SevenNet-0 (machine-learned potential) predicts that monoclinic NaPbCl3 (space group Pm) has a shear modulus (Hill average) of 3.33 GPa, a Young's modulus (Hill average) of 9.34 GPa, a Poisson's ratio (Hill average) of 0.403, a longitudinal speed of sound in a polycrystal of 2.531 km/s, a transverse speed of sound in a polycrystal of 1.021 km/s and an elastic Debye temperature of 105.2 K. PET-MAD-S 1.6+D3(BJ) (machine-learned potential) gives RbTaF6 (space group Fm-3m) a shear modulus (Hill average) of 9.58 GPa, a Young's modulus (Hill average) of 23.88 GPa, an elastic constant C11 of 48.20 GPa, an elastic constant C12 of -0.54 GPa, an elastic constant C44 of 4.52 GPa and a Poisson's ratio (Hill average) of 0.246. PET-MAD-S 1.6 (machine-learned potential) predicts that trigonal SrLaPt2P2 (space group P-3m1) has a shear modulus (Hill average) of 36.57 GPa, a Young's modulus (Hill average) of 95.08 GPa, an elastic constant C11 of 149.1 GPa, an elastic constant C12 of 73.48 GPa, an elastic constant C13 of 45.10 GPa and an elastic constant C33 of 106.7 GPa. DFT-PBEsol predicts that cubic Ba2ZrPbO6 (space group Fm-3m) has a shear modulus (Hill average) of 78.86 GPa, a Young's modulus (Hill average) of 199.6 GPa, a highest zone-centre vibration of the computed cell of 746.3 cm⁻¹, a Poisson's ratio (Hill average) of 0.266, a longitudinal speed of sound in a polycrystal of 5.787 km/s and a transverse speed of sound in a polycrystal of 3.270 km/s. DFT-PBEsol gives RbLi2YCl6 (space group R-3) a shear modulus (Hill average) of 8.06 GPa, a Young's modulus (Hill average) of 20.65 GPa, an elastic constant C11 of 33.91 GPa, an elastic constant C12 of 11.04 GPa and an elastic constant C13 of 7.60 GPa. rVV10 gives trigonal Pb5SnS5Te (space group P3m1) a shear modulus (Hill average) of 17.55 GPa, a Young's modulus (Hill average) of 44.97 GPa, an elastic constant C11 of 59.50 GPa, an elastic constant C12 of 28.58 GPa, an elastic constant C13 of 22.06 GPa and an elastic constant C33 of 47.51 GPa. DFT-PBEsol predicts that triclinic InGaBi2O8 (space group P-1) has a shear modulus (Hill average) of 61.92 GPa, a Young's modulus (Hill average) of 163.2 GPa, a Poisson's ratio (Hill average) of 0.318, a longitudinal speed of sound in a polycrystal of 5.405 km/s, a transverse speed of sound in a polycrystal of 2.794 km/s and an elastic Debye temperature of 398.7 K. SevenNet-l3i5 (machine-learned potential) gives monoclinic Li2SiSe3 (space group Cc) a shear modulus (Hill average) of 11.77 GPa, a Young's modulus (Hill average) of 30.84 GPa, a Poisson's ratio (Hill average) of 0.311, a longitudinal speed of sound in a polycrystal of 3.624 km/s, a transverse speed of sound in a polycrystal of 1.900 km/s and an elastic Debye temperature of 220.3 K. MACE-MPA-0 (machine-learned potential) predicts that rhombohedral La2PtSe (space group R-3m) has a shear modulus (Hill average) of 23.63 GPa, a Young's modulus (Hill average) of 62.74 GPa, an elastic constant C11 of 86.65 GPa, an elastic constant C12 of 41.65 GPa, an elastic constant C13 of 49.02 GPa and an elastic constant C33 of 95.38 GPa. DFT-PBEsol gives monoclinic CsK2Co3Se6 (space group C2/m) a shear modulus (Hill average) of 33.30 GPa, a Young's modulus (Hill average) of 84.11 GPa, a highest zone-centre vibration of the computed cell of 276.1 cm⁻¹, an energy of mixing from KCoSe2 and CsCoSe2 in the R-3m structure of 7.709 meV/atom, a Poisson's ratio (Hill average) of 0.263 and a longitudinal speed of sound in a polycrystal of 4.305 km/s. Measurements on HfO2 (P21/c) at ambient pressure find a shear modulus of 109.2 GPa (powder, sonic resonance at room temperature). Measurements on HfO2 (monoclinic, P21/c) at ambient pressure find a Young's modulus of 240 GPa (298 K). DFT-r2SCAN predicts that t-HfO2 (at 7.5 GPa) has a shear modulus (Hill average) of 96.90 GPa, a Young's modulus (Hill average) of 256.8 GPa, an elastic constant C11 of 457.2 GPa, an elastic constant C12 of 280.6 GPa and an elastic constant C13 of 94.29 GPa. PET-OMat-S (machine-learned potential) gives rhombohedral RbReCl6 (space group R-3) a shear modulus (Hill average) of 2.13 GPa, a Young's modulus (Hill average) of 5.80 GPa, an elastic constant C11 of 7.60 GPa, an elastic constant C12 of 5.11 GPa, an elastic constant C13 of 5.85 GPa and an elastic constant C33 of 20.87 GPa. MACE-MPA-0 (machine-learned potential) gives CoPdCu2N (space group P4/mmm) a shear modulus (Hill average) of 54.32 GPa, a Young's modulus (Hill average) of 144.5 GPa, an elastic constant C11 of 208.4 GPa, an elastic constant C12 of 78.10 GPa, an elastic constant C13 of 116.8 GPa and an elastic constant C33 of 266.1 GPa. PET-OMat-S (machine-learned potential) gives trigonal LiGaSe2 (space group P3m1) a shear modulus (Hill average) of 13.73 GPa, a Young's modulus (Hill average) of 35.65 GPa, an elastic constant C11 of 62.20 GPa, an elastic constant C12 of 32.35 GPa, an elastic constant C13 of 3.84 GPa and an elastic constant C33 of 64.19 GPa. DFT-r2SCAN gives tetragonal Ti6Rh2MnCo3 (space group I4mm) (remark: doubtful) a shear modulus (Hill average) of 82.92 GPa, a Young's modulus (Hill average) of 215.8 GPa, a highest zone-centre vibration of the computed cell of 315.3 cm⁻¹, an energy of mixing from Ti3RhCo2 and Ti3RhMn2 in the P4/mmm structure of -5.737 meV/atom, a Poisson's ratio (Hill average) of 0.301 and a longitudinal speed of sound in a polycrystal of 6.312 km/s. DFT-r2SCAN predicts that trigonal Sc2YN3 (space group P-3m1) has a shear modulus (Hill average) of 147.3 GPa, a Young's modulus (Hill average) of 352.8 GPa, an elastic constant C11 of 389.9 GPa, an elastic constant C12 of 99.62 GPa and an elastic constant C13 of 90.66 GPa. PET-MAD-S 1.6 (machine-learned potential) predicts that cubic MgYCu2 (space group Fm-3m) has a shear modulus (Hill average) of 27.45 GPa, a Young's modulus (Hill average) of 72.18 GPa, an elastic constant C11 of 94.85 GPa, an elastic constant C12 of 49.99 GPa, an elastic constant C44 of 31.41 GPa and a Poisson's ratio (Hill average) of 0.315. N12 predicts that rhombohedral RbK2LaBr6 (space group R3) has a shear modulus (Hill average) of 4.28 GPa, a Young's modulus (Hill average) of 11.33 GPa, an elastic constant C11 of 17.53 GPa, an elastic constant C12 of 9.85 GPa and an elastic constant C13 of 7.62 GPa. PET-OMAD-S (machine-learned potential) predicts that monoclinic KNaIn2I2Br2 (space group P2/m) has a shear modulus (Hill average) of 6.96 GPa, a Young's modulus (Hill average) of 18.34 GPa, a highest zone-centre vibration of the computed cell of 146.2 cm⁻¹, a Poisson's ratio (Hill average) of 0.317, a longitudinal speed of sound in a polycrystal of 2.527 km/s and a transverse speed of sound in a polycrystal of 1.309 km/s. DFT-PBEsol predicts that monoclinic LaIn2BiTe2S2 (space group P2/m) has a shear modulus (Hill average) of 17.35 GPa, a Young's modulus (Hill average) of 44.57 GPa, a highest zone-centre vibration of the computed cell of 211.6 cm⁻¹, a Poisson's ratio (Hill average) of 0.284, a longitudinal speed of sound in a polycrystal of 3.099 km/s and a transverse speed of sound in a polycrystal of 1.701 km/s. MACE-MPA-0 (machine-learned potential) gives Zr4AuAg (space group P4/mmm) a shear modulus (Hill average) of 37.70 GPa, a Young's modulus (Hill average) of 101.7 GPa, an elastic constant C11 of 177.4 GPa, an elastic constant C12 of 75.96 GPa, an elastic constant C13 of 103.7 GPa and an elastic constant C33 of 112.5 GPa. rVV10 gives monoclinic ZrPt2S3Se3 (space group Cm) a shear modulus (Hill average) of 22.68 GPa, a Young's modulus (Hill average) of 57.52 GPa and a Poisson's ratio (Hill average) of 0.268. PET-OMat-S (machine-learned potential) predicts that La2IrPd (space group Amm2) has a shear modulus (Hill average) of 18.97 GPa, a Young's modulus (Hill average) of 52.59 GPa, a Poisson's ratio (Hill average) of 0.386, a longitudinal speed of sound in a polycrystal of 3.261 km/s, a transverse speed of sound in a polycrystal of 1.405 km/s and an elastic Debye temperature of 161.8 K. PET-OMat-S (machine-learned potential) gives cubic NbNi2In (space group Fm-3m) a shear modulus (Hill average) of 48.29 GPa, a Young's modulus (Hill average) of 132.2 GPa, an elastic constant C11 of 200.6 GPa, an elastic constant C12 of 152.7 GPa, an elastic constant C44 of 76.87 GPa and a Poisson's ratio (Hill average) of 0.369.